- fcc palladium(111) surface, 17.9 Å thick: PW91 WF 5.3 eV [expt.: work function 5.55 eV ((111) face)]